Calculations on Mn3HgS3Te [Pmm2] with SevenNet-0 (machine-learned potential) (remark: not the ground state) yield a ΔE<sub>f</sub> of -0.36 eV atom⁻¹. Calculations on Li2SiSe3 [Imm2] with DFT (r2SCAN) yield a mass per unit volume of 3.399 g/cc, a mean distance to the closest neighbouring atom of 2.339 Å, an a-axis lattice constant of 3.816 Å, a lattice parameter b of 11.98 Å, a lattice parameter c of 5.962 Å and an avg. NN distance at the Li site (4 neighbors) of 2.535 Å. With DFT (PBEsol), we obtain for Mg4LaCd [P4/mmm] a N(E) within ~0.2 eV of E<sub>F</sub> of 0.511 states/eV per atom. Calculations on Sc<sub>2</sub>SnSe<sub>4</sub> [Fd-3m, no. 227] with PET-MAD-S 1.6 (machine-learned potential) yield a B<sub>0</sub> of 51 GPa. Calculations on antiperovskite La3InO [Pm-3m] (+1.5% uniaxial strain along [110]) with r2SCAN+D4 yield a N(E) within ~0.2 eV of E<sub>F</sub> of 0.588 states/eV per atom, a total energy per atom referenced to zero strain of 1.821 meV atom⁻¹ and a uniaxial stress σ (positive in tension) of 1.450 GPa. Calculations on HfSeH<sub>2</sub> [Pmn2<sub>1</sub>, no. 31] (+2% axial strain along [100] at fixed cross-section) with DFT (r2SCAN) (remark: without LO-TO splitting) yield a highest phonon wavenumber at q = 0 (without LO–TO splitting) of 1367 cm-1. With DFT (PBEsol), we obtain for BaWAs<sub>3</sub> [C2/m, no. 12] (remark: without LO-TO splitting) a highest phonon wavenumber at q = 0 (without LO–TO splitting) of 284 cm-1. With DFT (r2SCAN), we obtain for Ba<sub>2</sub>OsO<sub>6</sub> [P-3m1, no. 164] a lowest zone-centre optic mode frequency (negative when imaginary) of 91.72 cm-1, an average high-frequency dielectric constant of 5.415 and an orientationally averaged refractive index in the long-wavelength limit of 2.327. Calculations on HfFe<sub>5</sub> [Cmmm, no. 65] with DFT (r2SCAN) yield a volume per atom of 13.0 Å³ per atom. With HSE06+BSE, we obtain for strontium chloride (SrCl<sub>2</sub>) [P-3m1, no. 164] a binding energy of the lowest Q = 0 exciton of 0.757 eV, an E<sub>opt</sub> (first bright exciton) of 5.710 eV and a n(589 nm) with excitonic effects of 1.791. Experimentally, SrCl2 (Fm-3m) has a refractive index of 1.6. Calculations on Ba<sub>2</sub>MgO<sub>2</sub>Cl<sub>2</sub> [C2/m, no. 12] with hybrid DFT (HSE06) yield a calculated minimum vertical band gap of 5.356 eV. Calculations on TiMoPd [P4/nmm, no. 129] (keeping the VMoPd lattice) with DFT (r2SCAN) yield a N(E) within ~0.2 eV of E<sub>F</sub> of 0.596 states/eV per atom. Calculations on zinc-blende gallium phosphide with DFT (PBEsol) yield a B<sub>0</sub> of 85 GPa. When it is measured, the bulk modulus is 88.7 GPa (zincblende). Calculations on ScGe<sub>2</sub>SbSe<sub>4</sub>S [Cm, no. 8] with hybrid DFT (HSE06) yield a largest normal-mode wavenumber at the simulation cell's Brillouin-zone center of 278.0 cm-1. With DFT (r2SCAN), we obtain for Sn<sub>3</sub>Si<sub>5</sub>GeC<sub>3</sub> [Cm, no. 8] (biaxial ε<sub>∥</sub> = +1.5%, (001) plane) a longest center-to-vertex distance in the C coordination polyhedron of 2.278 Å and a strain along the (001) plane normal of -0.487 %. With MS2, we obtain for TaPd<sub>2</sub> [Immm, no. 71] (biaxial ε<sub>∥</sub> = +1.2%, (001) plane) (remark: doubtful: the average over energy may be far from the value at the Fermi level itself, and can even change the other way) a N(E) within ~0.2 eV of E<sub>F</sub> of 0.603 states/eV per atom. With DFT (PBEsol), we obtain for rhombohedral potassium niobate (biaxial ε<sub>∥</sub> = +2.4%, (11-20) plane) a lowest zone-centre optic mode frequency (negative when imaginary) of 154.1 cm-1, a mean phonon thermal conductivity κ<sub>ph</sub> at a temperature of 300 K of 6.744 W/(m·K), an in-plane (⊥ c) lattice thermal conductivity at room temperature of 7.066 W/(m·K), a lattice thermal conductivity κ<sub>L</sub> along c at room temperature of 6.101 W/(m·K) and a direction-averaged lattice contribution to the thermal conductivity at room temperature with every element isotopically pure of 6.775 W/(m·K). Measurements on unstrained KNbO3 (orthorhombic, Amm2) find a thermal conductivity of 4 W/(m K). Calculations on VMo<sub>3</sub>Ga<sub>2</sub>C<sub>2</sub> [P3m1, no. 156] with DFT (PBEsol) yield a room-temperature resistivity of 31.2 μΩ·cm. With DFT (PBEsol), we obtain for MgZn<sub>5</sub>S<sub>2</sub>Se<sub>2</sub>Te<sub>2</sub> [P1, no. 1] (remark: doubtful) an average high-frequency dielectric constant of 7.154 and an orientationally averaged refractive index in the long-wavelength limit of 2.675. With PBE0+SOC, we obtain for Fr3HCl2 [P-3m1] a volume per atom of 42.6 Å³ per atom. With DFT (PBEsol), we obtain for Cs<sub>2</sub>Pb<sub>2</sub>O<sub>3</sub> [R-3m, no. 166] an elastic modulus C<sub>13</sub> of 4.06 GPa, an elastic modulus C<sub>33</sub> of 37.68 GPa, an elastic modulus C<sub>44</sub> of 7.67 GPa, a VRH Poisson's ratio of 0.234, a polycrystalline longitudinal sound velocity of 2.530 km s⁻¹ and a transverse wave speed c<sub>T</sub> in a polycrystalline solid of 1.492 km s⁻¹. Calculations on Mg<sub>2</sub>ZrLi [P4/mmm, no. 123] (keeping the Mg<sub>2</sub>ZrCu lattice) with hybrid DFT (HSE06) yield a calculated bandgap of 0.00 eV. With DFT-LDA, we obtain for rock-salt cesium fluoride (+0.8% axial strain in the [001] direction) a volume per atom of 24.4 Å³ per atom. When unstrained CsF (Fm-3m) is measured, the volume is 27.11 Å³/atom (diffraction). With HISS+SOC, we obtain for Zn2SnTe2Se2 [P2] a directionally averaged hole effective mass (harmonic mean) of 0.254 m_0 and an energy relative to the composition-weighted average of Zn<sub>2</sub>SnSe<sub>4</sub> and Zn<sub>2</sub>SnTe<sub>4</sub> in their P-42m forms of 17.75 meV atom⁻¹.